Simulation summary

1. InGa₂P₃ (space group P3m1, No. 156), Zn-for-Ga substitution (site 1 of 2), on 1 of 8 sublattice sites: DFT-r2SCAN unit-cell parameter a 3.942 Å, unit-cell edge length c 9.770 Å, average distance from the impurity site to the 4 nearest atoms 2.378 Å, lattice volume change on a per-atom basis -0.379 %
2. cuprous sulfide, slab cut parallel to the (001) plane, thickness: approx. 8 Å: DFT-PBEsol unit-cell parameter a 5.707 Å, unit-cell parameter b 5.707 Å, avg. NN distance rNN 2.202 Å, geometric thickness (center to center of the outermost atoms) 6.422 Å
3. GeSi13 (space group P1): DFT-PBEsol unit-cell parameter a 3.859 Å, unit-cell parameter b 6.673 Å, unit-cell edge length c 11.55 Å
4. Si₂CGe (space group R3m, No. 160), B-for-Si substitution (3-fold site), on 1 of 14 sublattice sites: DFT-PBE unit-cell parameter a 3.347 Å, unit-cell edge length c 18.22 Å, average distance from the impurity site to the 3 nearest atoms 1.808 Å, lattice volume change on a per-atom basis -3.566 %
5. β-Zn2V2O7 (space group C2/m): DFT-PBEsol unit-cell parameter a 6.425 Å, unit-cell parameter b 8.508 Å, unit-cell edge length c 4.988 Å, theoretical density 4.326 g/cm3, avg. NN distance rNN 1.770 Å, β angle of the conventional unit cell 104.0 degrees
6. Cd₂Zn₂S₃Te (space group Pm, No. 6): DFT-PBEsol unit-cell parameter a 6.680 Å, unit-cell parameter b 4.079 Å, unit-cell edge length c 7.030 Å, theoretical density 5.022 g/cm3, avg. NN distance rNN 2.402 Å, β angle of the conventional unit cell 90.58 degrees
7. Ti₂AlC MAX phase: DFT-PBE unit-cell parameter a 3.066 Å, unit-cell edge length c 13.74 Å, theoretical density 3.999 g/cm3, avg. NN distance rNN 2.305 Å, shortest interatomic distance 2.108 Å; vs experiment: a = 3.04 Å (Cr2AlC type), density 4.1 g/cm³ (211 MAX phase)
8. ordered CdS₀.₁₂₅Se₀.₈₇₅ (space group Pm, No. 6): DFT (LDA) unit-cell parameter a 10.07 Å, unit-cell parameter b 4.231 Å, unit-cell edge length c 10.08 Å, β angle of the conventional unit cell 93.33 degrees
9. MoTiSe2Te2 (space group P3m1), Br substituting for Se (next to 3 Ti), 1 in 8: r2SCAN+D3(BJ) unit-cell parameter a 3.502 Å, unit-cell edge length c 13.47 Å, average distance from the impurity site to the 3 nearest atoms 2.651 Å, lattice volume change on a per-atom basis 0.328 %
10. ZrCl4 (space group P-1): r2SCAN+D3(BJ) unit-cell parameter a 6.220 Å, unit-cell parameter b 6.314 Å, unit-cell edge length c 7.349 Å
11. ordered Zr₀.₂₅Ti₀.₇₅Si (space group Pm, No. 6), Al-for-Si substitution (site 1 of 4), Al doping level: 6.25%: DFT-PBEsol unit-cell parameter a 5.073 Å, unit-cell parameter b 3.668 Å, unit-cell edge length c 6.609 Å, average distance from the impurity site to the 9 nearest atoms 2.643 Å, lattice volume change on a per-atom basis 0.790 %
12. MnSe₂O₆ (space group P2₁/c, No. 14): DFT-r2SCAN unit-cell parameter a 5.075 Å, unit-cell parameter b 6.774 Å, unit-cell edge length c 8.809 Å, β angle of the conventional unit cell 124.3 degrees; vs experiment: a = 5.061, b = 6.66 Å (single crystal, single-crystal X-ray diffraction, on the paper's own axes)
13. LiRuN (space group P6₃mc, No. 186), Os-for-Ru substitution, +1.6% biaxial strain in the (0001) plane (indexed on the ordered cell), 1 in 8: DFT-PBEsol unit-cell parameter a 3.212 Å, unit-cell edge length c 8.458 Å, average distance from the impurity site to the 3 nearest atoms 1.898 Å, lattice volume change on a per-atom basis 0.221 %
14. Tl₃ClBr₂ (space group P-6m2, No. 187), Pb-for-Tl substitution (next to 6 Br), -2.4% biaxial strain in the (0001) plane (indexed on the ordered cell), 1 in 12: DFT-PBE unit-cell parameter a 4.476 Å, unit-cell edge length c 12.49 Å, average distance from the impurity site to the 6 nearest atoms 3.186 Å, lattice volume change on a per-atom basis -0.211 %
15. TiCrO₂Cl₂, 2D slab: DFT-PBEsol unit-cell parameter a 3.216 Å, unit-cell parameter b 3.844 Å, avg. NN distance rNN 2.102 Å, geometric thickness (center to center of the outermost atoms) 5.191 Å, average nearest-neighbor distance around Ti (CN = 4) 2.020 Å
16. In3AlP4 (space group P-42m), Cd substituting for Al, under -2.4% of biaxial strain in the (001) plane, 1 in 4: DFT-PBEsol unit-cell parameter a 5.655 Å, unit-cell edge length c 5.947 Å, average distance from the impurity site to the 4 nearest atoms 2.511 Å, lattice volume change on a per-atom basis 0.876 %
17. GeSiN₂O (space group Cm, No. 8): DFT-PBEsol unit-cell parameter a 5.636 Å, unit-cell parameter b 9.108 Å, unit-cell edge length c 4.994 Å
18. Sb₂SeTe₂, 2D slab: DFT (LDA) unit-cell parameter a 4.132 Å, unit-cell parameter b 7.144 Å, geometric thickness (center to center of the outermost atoms) 7.255 Å
19. MgZnSe2 (space group R3m): DFT-PBEsol unit-cell parameter a 4.082 Å, unit-cell edge length c 20.13 Å
20. Ru₂CoNiAl₄ (space group Cmmm, No. 65): DFT-r2SCAN unit-cell parameter a 5.896 Å, unit-cell parameter b 11.48 Å, unit-cell edge length c 2.945 Å
21. YGe₂NbO₈ (space group I-4, No. 82): DFT-PBEsol unit-cell parameter a 4.863 Å, unit-cell edge length c 10.68 Å
22. ordered Ta₀.₅Nb₀.₅Se₄ (space group P422, No. 89): DFT-PBEsol unit-cell parameter a 5.878 Å, unit-cell edge length c 6.355 Å, theoretical density 6.850 g/cm3, avg. NN distance rNN 2.556 Å, shortest interatomic distance 2.529 Å
23. cristobalite-type BPO4 (space group I-4): DFT-PBEsol unit-cell parameter a 4.385 Å, unit-cell edge length c 6.674 Å, theoretical density 2.738 g/cm3, avg. NN distance rNN 1.478 Å, average nearest-neighbor distance around O (CN = 2) 1.502 Å; vs experiment: a = 4.34, c = 6.65 Å (tetragonal, grown by chemical transport), density 2.81 g/cm³
24. GaAl₅N₆ (space group P31m, No. 157): DFT-r2SCAN unit-cell parameter a 5.400 Å, unit-cell edge length c 5.018 Å